DFT results

## WZ AlAs, ε_[1-100] = +1.5%, uniaxial
r2SCAN+rVV10 results
remark: without LO-TO splitting
highest zone-center phonon: 364 cm-1
experiment: unstrained AlAs (zinc blende, F-43m): highest zone-centre phonon = 363 cm⁻¹ (Raman)

## AgIn (C2/m), +3% equibiaxial strain in (001), other strain components zero
LDA results
density of states within about 0.2 eV of the Fermi level: 0.330 states/eV per atom
mean Fermi velocity: 11.81 10⁵ m/s
energy relative to the unstrained cell: 16.50 meV/atom
mean in-plane stress, positive in tension: 4.065 GPa

## RbCl (Pm-3m), -1.2% biaxial strain in the (110) plane
rSCAN results
computed smallest direct gap: 5.893 eV
experiment: unstrained RbCl (NaCl type, Fm-3m): band gap = 8.2 eV

## Mg5Co9P7 (P-6), +1% uniaxial strain along [0001]
LDA results
density of states within about 0.4 eV of the Fermi level: 0.635 states/eV per atom

## In₂GaPAs₂ (P3m1), ε_[0001] = +3%, uniaxial
HSEsol results
computed band gap: 0.4 eV

## cubic ReO₃, biaxial ε∥ = +1.5%, (110) plane
PBEsol results
density: 7.146 g/cm³
mean distance to the nearest neighbour: 1.893 Å
shortest distance from O to its first shell of neighbours: 1.887 Å
longest distance from O to its first shell of neighbours: 1.912 Å
strain normal to the (110) plane: -1.214 %
experiment: unstrained ReO3 (Pm-3m): density = 7.43 g/cm³

## PtPd2NiSi4 (Pm), +2.25% uniaxial strain along [010]
PBEsol results
density of states within about 0.2 eV of the Fermi level: 0.282 states/eV per atom

## HfGeSi₂O₈ (P3m1)
PBEsol results
electron effective mass: 0.64 m_e